DFT results

Gd2 O5 Zr1 (space group Cmcm) | HSE06, on the structure from r2SCAN, of the electrons alone, at long wavelengths | birefringence: 0.046 | refractive index: 1.882
zinc-blende GaN (space group F-43m), temperature: 300, grain: 20 | r²SCAN | lattice thermal conductivity in its best direction at 300 K by the Boltzmann equation in r2SCAN: 224.04 W/(m K) | mean lattice thermal conductivity with one isotope of each element at 300 K by the Boltzmann equation in r2SCAN: 323.16 W/(m K) | share of the heat-carrying phonons' scattering that is by four-phonon collisions at 300 K by the Boltzmann equation in r2SCAN: 5.8 % | free path beyond which half of the heat is carried at 300 K by the Boltzmann equation in r2SCAN: 288.8 nm | lattice thermal conductivity along a at 300 K by the Boltzmann equation in r2SCAN: 224.04 W/(m K) | lattice thermal conductivity along b at 300 K by the Boltzmann equation in r2SCAN: 224.04 W/(m K) [experiment: GaN (P63mc): thermal conductivity = 2 W/(cm K), or 200 W/(m K) (single crystal, 1e+18 carriers per cm³, in the basal plane, 298 K, n-type, laser flash)]
Mn1 O2 (space group Pbcn) | r2SCAN+U | formation energy: -1.82 eV per atom [experiment: Mn1 O2 (TiO2 type): formation enthalpy = -520 kJ/mol]
Cu3BS4 (space group P-43m) | r²SCAN | shear modulus: 51 GPa | Young's modulus: 132 GPa
Li5 O8 V3 (space group C2/m) | r2SCAN+U | net magnetic moment: 0.00 μB per atom
Mo1 Nb3 (space group Fm-3m), spin-orbit: if heavy | linear response in r2SCAN | electron-phonon coupling λ: 0.85 [experiment: Mo1 Nb3 (alloy, Im-3m): electron–phonon coupling constant = 0.573 (by McMillan's formula, McMillan formula)]
Al2 I4 La3 (space group P3m1) | r²SCAN | formation energy: -1.32 eV per atom
Cu4 O5 W1 (space group I-4), temperature: 300 | Boltzmann equation in r2SCAN+U | mean lattice thermal conductivity at 300 K by the Boltzmann equation in r2SCAN+U: 1.32 W/(m K) | lattice thermal conductivity in its worst direction at 300 K by the Boltzmann equation in r2SCAN+U: 1.09 W/(m K) | ratio of the best direction's lattice thermal conductivity to the worst's at 300 K by the Boltzmann equation in r2SCAN+U: 1.64 | mean width of the phonons, as a share of their frequency, at 300 K by the Boltzmann equation in r2SCAN+U: 4.87 % | share of the lattice thermal conductivity that is tunnelling between modes at 300 K by the Boltzmann equation in r2SCAN+U: 23.29 %
Mg1 Pd2 Sn1 (space group Fm-3m) | r2SCAN, for the best-conducting or the mean polarisation | energy of the lowest plasmon for the best-conducting or the mean polarisation: 2.26 eV
B32 Lu7 Os1 Re2 Th1 V5 (space group Pm) | r²SCAN | computed band gap: 0.00 eV
YRh(BO3)2 (space group R32) | r²SCAN | formation energy: -2.53 eV per atom
B2 Be2 O5 (space group Cc) | DD-r2SCANH | computed band gap: 10.66 eV
Co4 Mn1 Y1 (space group P6_3mc) | r²SCAN | net magnetic moment: 1.72 μB per atom
Be2 C2 Zr1 (space group P-3m1) | r²SCAN | formation energy: -0.50 eV per atom
B6 Y1 (space group Pm-3m) | r²SCAN | density: 3.73 g/cm³ | energy above competing phases: 15 meV/atom | cohesive energy: 6.34 eV/atom | states at Fermi level: 0.11 per eV per atom [experiment: density = 3.72 g/cm³ (cubic)]
Ca1 Rh5 Sc4 (space group P4/mmm) | r²SCAN | density: 7.12 g/cm³ | energy above competing phases: -3 meV/atom | cohesive energy: 5.47 eV/atom | states at Fermi level: 0.28 per eV per atom